K4H2ClBr (P2/m) (biaxial ε_∥ = +1.5%, (001) plane) was studied in PET-OMat-S (machine-learned potential), where its energy difference ΔE with respect to the unstrained lattice equals 1.008 meV atom⁻¹ and its average of the two in-plane principal stresses (tension taken as positive) equals 0.353 GPa.
ordered Na0.5Li1.5Se (P-4m2) was studied in PBEsol, where its static dielectric constant equals 8.6.
Within LDA, NaCaP (P-62m) is found to have a cell volume per atom of 21.3 Å³ per atom.
BaZnO2 (R-3m) (at 2 GPa) was studied in HSE06, where its theoretical electronic band gap equals 3.89 eV.
ordered ZrSi0.5Ge0.5O4 (I-4m2) (biaxial ε_∥ = +2%, (110) plane) was studied in HSE06, where its theoretical electronic band gap equals 6.23 eV.
Si5C3 (I-42m) (+1.5% uniaxial strain along [001]) was studied in SevenNet-l3i5 (machine-learned potential), where its energy difference ΔE with respect to the unstrained lattice equals 1.279 meV atom⁻¹ and its uniaxial stress σ (positive in tension) equals 2.177 GPa.
Within LDA, HfZrMo3Cr (R3m) is found to have a N(E) within ~0.4 eV of E_F of 0.671 states/eV per atom.
Within PBEsol, In4SiGe3O14 (R-3m) is found to have a cell volume per atom of 10.3 Å³ per atom.
Within EAM (force field), Pt2AgAu5 (I4/mmm) (-3% uniaxial strain parallel to [110]) is found to have a cell volume per atom of 16.3 Å³ per atom.
GdOF (gadolinium oxide fluoride) (P4/nmm) was studied in HSE06, where its cell volume per atom equals 12.3 Å³ per atom.
Within r²SCAN, SrCuGa (P63/mmc) is found to have a bulk resistivity × MFP, c direction of 12.07 10⁻¹⁶ Ω m².
ZnBiI (Cmcm) (+0.8% uniaxial strain parallel to [001]) was studied in LDA, where its wavenumber of the lowest-lying optical phonon at the Brillouin zone centre (negative if imaginary) equals 10.78 1/cm.
Within DSH, chalcopyrite magnesium silicon diphosphide (strained +1.5% in shear between [100] and [001]) is found to have a theoretical electronic band gap of 2.19 eV. Experiment gives unstrained MgSiP2 (I-42d) a band gap of 2.2 eV.
YSeF (yttrium selenide fluoride) (P-6m2) was studied in SevenNet-l3i5 (machine-learned potential), where its cell volume per atom equals 18.5 Å³ per atom. Measurements on YSeF (Pnma) find a volume of 21.28 Å³/atom (diffraction).
Within BEEF-vdW, ordered Mg0.8Zn0.2S0.4Te0.6 (Imm2) is found to have a m_e* of 0.20 m_0.
Ge2Sb2S2Te3 (R3m) was studied in OFR2, where its theoretical minimum vertical band gap equals 0.590 eV.
Zn5STe4 (Imm2) was studied in PBEsol, where its m_e* equals 0.10 m_0.
Within PBEsol, CuCNS (P63mc) (strained +5.4% in shear between [0001] and [1-100]) is found to have a wavenumber of the lowest-lying optical phonon at the Brillouin zone centre (negative if imaginary) of 29.89 1/cm, a mean high-frequency relative permittivity of 5.045 and a long-wavelength index of refraction (isotropic average) of 2.246.
BeAg2SiTe4 (I-42m) was studied in HSE06 (remark: without LO-TO splitting), where its top zone-centre optical mode equals 460 1/cm.
Within rVV10, cubic perovskite potassium metatantalate is found to have a theoretical electronic band gap of 2.17 eV. Experiment gives it a band gap of 3.5 eV (n-type).
BaPtSn (P-6m2) was studied in LDA, where its N(E) within ~0.2 eV of E_F equals 0.754 states/eV per atom and its average electron speed at the Fermi level equals 4.485 10⁵ m/s.
BaLaCu2Sn2 (P-3m1) was studied in PBEsol, where its N(E) within ~0.2 eV of E_F equals 0.451 states/eV per atom, its polycrystalline shear modulus in the Voigt-Reuss-Hill approximation equals 28.37 GPa, its modulus of elasticity (Hill average) equals 72.25 GPa, its C11 equals 113.7 GPa, its C12 equals 23.62 GPa and its C13 equals 40.50 GPa.
Within PBEsol, Li2ZnThTe4 (P2/m) is found to have a theoretical minimum vertical band gap of 0.667 eV.
HfNi4 (I4/m) was studied in LDA, where its N(E) within ~0.2 eV of E_F equals 1.089 states/eV per atom.